Compound; Space group; Case; Functional; Volume [Å3/atom]; measured
ReTe2Cl12; P-1; -; r²SCAN+rVV10; 26.8; ReTe2Cl12 (R-3): volume 28.20 Å³/atom (diffraction)
Co2Al; P63/mmc; -; r2SCAN meta-GGA; 11.7; -
ordered Sn3.5Ge2.5C; Cm; -; DFT (PBEsol); 24.3; -
Ti2Rh; I4/mmm; -3% [001] uniaxial strain; SevenNet-l3i5 (machine-learned potential); 15.3; -
CaCo2As2; I4/mmm; -; HISS; 15.9; -
NbTi2SnS8; P3m1; -; r²SCAN+rVV10; 20.6; -
ordered Cd0.5Zn0.5S; P3m1; -; DFT-LDA; 21.5; -
V7Ge; Pm-3; -; r2SCAN meta-GGA; 13.3; -
C5H7N3O3; P21/c; at 6 GPa; r²SCAN+D3(BJ); 7.4; C5H7N3O3 (P21/c) at ambient pressure: volume 9.51 Å³/atom (120 K, diffraction)
KSmSe2; R-3m; -; PET-OMat-S (machine-learned potential); 30.8; -
AgCuZnGeTe4; I-4; under biaxial strain of +2% in the (001) plane; SOGGA; 28.1; -
Sn; R-3m; -; PET-OMAD-S (machine-learned potential); 26.3; Sn (I41/amd): volume 27.05 Å³/atom (diffraction)
AlSbSe; P21/m; -; HSE06+D3; 30.0; -
ordered CoZnSn0.5Ge0.5; Amm2; -; MACE-MPA-0 (machine-learned potential); 16.0; -
Gd2Au2In; P4/mbm; -; HSEsol; 23.5; -
FeNiF6; R-3; under 8 GPa pressure; DFT (PBEsol); 10.1; -